Compound  Space group  Case  Functional  Remark  Result  measured
A-type lanthanum oxide  -  -  HLE17  doubtful: the run may have ended in a false, metastable or unconverged electronic or spin state  calculated maximum gap around the Fermi energy 3.086 eV; calculated gap between the highest occupied and lowest unoccupied levels 3.086 eV  band gap = 5.4 eV (single crystal, optical absorption edge)
tetragonal AlGaCu2Te4  No. 121  neutral vacancy on the Te sublattice, 32-atom cell  HSE06  -  calculated maximum gap around the Fermi energy 0.881 eV; calculated gap between the highest occupied and lowest unoccupied levels 0.881 eV  AlGaCu2Te4 (alloy, I-42d): band gap = 1.42 eV (nanostructure)
trirutile Bi2MgO6  -  S dopant on an O site (site 1 of 2), 1 in 24  sX-LDA  -  calculated maximum gap around the Fermi energy 0.257 eV; calculated gap between the highest occupied and lowest unoccupied levels 0.203 eV  undoped Bi2MgO6 (P42/mnm): band gap = 1.8 eV (powder, optical band gap)
orthorhombic Ga4As3Sb  No. 25  -  HSE06  -  calculated maximum gap around the Fermi energy 0.841 eV; calculated gap between the highest occupied and lowest unoccupied levels 0.841 eV  GaAs0.75Sb0.25 (alloy, F-43m): band gap = 1.08 eV (film, 300 K, photoemission)
Ba2MgB2O6  R-3m  Si substituting for B, 25% Si  HSE06@PBE  -  calculated maximum gap around the Fermi energy 1.972 eV; calculated gap between the highest occupied and lowest unoccupied levels 1.948 eV; net spin magnetisation per cell 1 μB; maximum local spin moment 0.196 μB  -
vysotskite (palladium sulfide)  No. 84  Sb dopant on a Pd site (site 2 of 3), 12.5% Sb  HSE06  -  calculated maximum gap around the Fermi energy 0.317 eV; calculated gap between the highest occupied and lowest unoccupied levels 0.000 eV  undoped PdS (P42/m): band gap = 1.6 eV
K3TcC4N4O2  P-1  neutral K vacancy (6-fold site), 28-atom cell  PBE0  -  calculated maximum gap around the Fermi energy 2.784 eV; calculated gap between the highest occupied and lowest unoccupied levels 0.000 eV; net spin magnetisation per cell 1 μB; maximum local spin moment 0.243 μB  -
chalcopyrite ZnGeP2  I-42d  -  WC  -  calculated maximum gap around the Fermi energy 1.110 eV; calculated gap between the highest occupied and lowest unoccupied levels 1.110 eV  band gap = 2.2 eV
monoclinic Ta2Zn3O8  No. 15  La dopant on a Ta site, 1 in 4  r2SCAN  -  calculated maximum gap around the Fermi energy 3.308 eV; calculated gap between the highest occupied and lowest unoccupied levels 0.363 eV  undoped Ta2Zn3O8 (C2/c): band gap = 4.5 eV (powder, UV-Vis diffuse reflectance)
α-triphosphorus pentanitride  No. 15  As dopant on a N site (site 2 of 3), 1 in 20  HSE06  -  calculated maximum gap around the Fermi energy 4.468 eV; calculated gap between the highest occupied and lowest unoccupied levels 4.468 eV  P3N5 (amorphous): optical gap = 5.1 eV (film, approximate value)
monoclinic PtZrHfSe6  No. 8  -  HSE06  -  calculated maximum gap around the Fermi energy 1.228 eV; calculated gap between the highest occupied and lowest unoccupied levels 1.228 eV  -
Sn3PtSSe7  P1  Te substituting for Se (site 7 of 7), 1 in 14  GW (G₀W₀@r²SCAN)  doubtful  calculated maximum gap around the Fermi energy 0.656 eV; calculated gap between the highest occupied and lowest unoccupied levels 0.656 eV  -
monoclinic Mn4MgO8  No. 5  -  HSE06  -  calculated maximum gap around the Fermi energy 2.693 eV; calculated gap between the highest occupied and lowest unoccupied levels 2.693 eV; maximum local spin moment 3.438 μB  -
monoclinic HgMg2Te3  No. 9  Ag dopant on a Mg site (site 1 of 2), 8.33% Ag  PBEsol+D3  -  calculated maximum gap around the Fermi energy 0.926 eV; calculated gap between the highest occupied and lowest unoccupied levels 0.000 eV  -
hexagonal Rb3OI  No. 194  neutral vacancy on the I sublattice, 30-atom cell  HSE06  doubtful: a hybrid seldom loses a moment, so this one has probably kept a false state from its start  calculated maximum gap around the Fermi energy 1.375 eV; calculated gap between the highest occupied and lowest unoccupied levels 0.000 eV; net spin magnetisation per cell 0.000 μB; maximum local spin moment 0.000 μB  -
trigonal SnZr2HfSe8  No. 164  -  rMS-RPBEl  -  calculated maximum gap around the Fermi energy 0.528 eV; calculated gap between the highest occupied and lowest unoccupied levels 0.528 eV  -